| compound | symmetry | case | theory | average volume per atom [Å3/atom] | expt. |
|---|---|---|---|---|---|
| ZnSiN2 | P-6m2 | at 6 GPa | r²SCAN+D3(BJ) | 10.9 | - |
| SnC | P63/mmc | - | LDA | 22.1 | - |
| rhombohedral GdNa3Cl6 | R-3 | - | PBE+U | 28.0 | - |
| YScAlN3 | Imm2 | - | PET-OMat-S (machine-learned potential) | 11.8 | - |
| TiSiO4 | Cmmm | - | WC | 9.2 | - |
| tetragonal CuNaSe | P4/nmm | - | LDA | 17.6 | volume 19.11 Å³/atom (diffraction) |
| ZrTiTa2Si4 | Pmm2 | - | PET-OMat-S (machine-learned potential) | 16.2 | - |
| orthorhombic Si7C3 | Imm2 | - | PBEsol | 14.2 | - |
| cubic TiSnPb2O6 | Fm-3m | - | r²SCAN+SOC | 12.8 | - |
| B27 titanium monosilicide | - | +1.2% (001) biaxial strain | r2SCAN | 15.0 | - |
| rock-salt RbH | Fm-3m | -2% biaxial strain in the (001) plane | PBEsol | 24.9 | unstrained RbH (Fm-3m): volume 27.50 Å³/atom (diffraction) |
| tetragonal SnFeSr2O6 | P4/mmm | - | PBEsol | 12.3 | - |